| compound | space group | system | method | remark | result | experiment |
|---|---|---|---|---|---|---|
| tin monoxide (SnO) | - | 2D form | PBE | - | theoretical band gap 2.94 eV | - |
| AsPTa2 | Imm2 | +0.8% biaxial strain in the (100) plane | MACE-MPA-0 (machine-learned potential) | - | energy relative to the unstrained cell 2.358 meV/atom; mean in-plane stress, positive in tension 2.821 GPa | - |
| C2Ge2HfSi3 | P3m1 | - | PET-OMat-S (machine-learned potential) | without LO-TO splitting | top optical phonon 708 cm-1 | - |
| titanium dioxide (TiO2) | P3_121 | - | PBEsol | - | lowest optical phonon at the zone centre (negative if imaginary) 15.58 cm⁻¹ | - |
| KZn4PO3 | P-6m2 | - | MACE-MPA-0 (machine-learned potential) | - | volume 16.4 Å³/atom | - |
| BiCl4Cu | C2/m | - | PET-OMAD-S+D3(BJ) (machine-learned potential) | - | energy of formation -0.77 eV/atom | - |
| C4Ge2Si5Zr | R3 | - | mBJ | - | theoretical smallest direct gap 1.226 eV | - |
| CuAuRe2O8 | I-4 | - | PBEsol | - | volume 12.9 Å³/atom | - |
| InGa2AlO6 | R3 | - | PBEsol | - | elastic Debye temperature 596.1 K | - |
| anti-CdCl2-type cesium oxide | - | - | PBE+D3(BJ) | - | mean electron mass 0.37 m_e | - |
| GdGeTi | I4/mmm | -3% biaxial strain in the (001) plane, other dimensions held | PBEsol | - | density of states within about 0.2 eV of the Fermi level 0.995 states/eV per atom; spin polarisation near the Fermi level -11.26 %; largest spin moment on one atom 7.031 μB; energy relative to the unstrained cell 25.34 meV/atom; mean in-plane stress, positive in tension -6.608 GPa | - |
| InTaCSn | P3m1 | at 0.5 GPa | vdW-DF-cx | - | density of states within about 0.2 eV of the Fermi level 0.447 states/eV per atom; mean Fermi velocity 3.785 10⁵ m/s | - |
| lanthanum copper oxyselenide (LaCuOSe) | P4/nmm | -0.8% biaxial strain in the (001) plane | HSEsol | - | theoretical smallest direct gap 2.677 eV | unstrained LaCuOSe (P4/nmm): band gap = 2.8 eV (direct) |
| CaF4Mn | I4/mcm | +1.2% biaxial strain in the (001) plane | PBE | - | volume 13.7 Å³/atom | - |
| AlGa3O6 | R3 | - | PET-OMat-S (machine-learned potential) | - | volume 9.7 Å³/atom | - |
| As2O6Pt | P-31m | - | PET-OMat-S (machine-learned potential) | - | volume 11.2 Å³/atom | - |
| tungsten sulfoselenide (WSeS) | P-3m1 | - | revTPSS | doubtful: it includes the strain energy of another functional's geometry | energy of formation -0.69 eV/atom | - |
| F3RbSn | Pm-3m | - | PBEsol | - | volume 20.4 Å³/atom | F3RbSn (P21/c): volume = 20.64 Å³/atom (296 K, diffraction) |
| La5N4Sb | C2/m | -0.5% biaxial strain in the (010) plane | PBEsol | - | volume 21.8 Å³/atom | - |
| LiAg2Sn | P4/mmm | - | LDA | - | density of states within about 0.4 eV of the Fermi level 0.316 states/eV per atom | - |
| IPSi | P3m1 | - | rev-vdW-DF2 | - | energy of formation -0.09 eV/atom | - |
| HfTiO4 | P-4m2 | - | HSE06 | - | theoretical band gap 4.04 eV | HfTiO4 (orthorhombic, Pbcn): optical gap = 3.42 eV (nanostructure, nanocrystalline sputtered film, allowed indirect transition, optical transmission) |
| antimony telluride (Sb2Te3) | - | 2D form, -1.5% biaxial strain in its plane | LDA | - | electron affinity 4.18 eV | - |
| SnZr3 | Fm-3m | +4.5% uniaxial strain along [111] | PBEsol | - | density of states within about 0.2 eV of the Fermi level 1.470 states/eV per atom; mean Fermi velocity 2.145 10⁵ m/s; energy relative to the unstrained cell 16.99 meV/atom; uniaxial stress, positive in tension 5.481 GPa | - |